Compound, Space group, Functional, Cell volume per atom [Å3/atom], expt.
matlockite-type barium fluoroiodide, -, PBE0, 29.6, volume = 28.74 Å³/atom (diffraction)
NiAs-type NiTe, P63/mmc, PBE, 18.6, volume = 18.15 Å³/atom (diffraction)
K6CrSbTe3, P63mc, r2SCANh, 39.9, -
BaHgS2, Pmc2_1, r2SCAN+rVV10, 27.8, "volume = 27.86 Å³/atom (296 K, diffraction)"